Simulation summary

Compound	Symmetry	System	Functional	Calculated smallest direct gap [eV]	experiment
Pb2SnSe2Te	P-3m1	-	r2SCAN meta-GGA	0.431	-
MgGeO3	R32	lattice parameters set to MgSiO3 values	GW (G0W0 from HSE06)	7.585	unstrained MgGeO3 (Pbca): optical gap = 5.68 eV (polycrystal, 295 K, diffuse reflectance)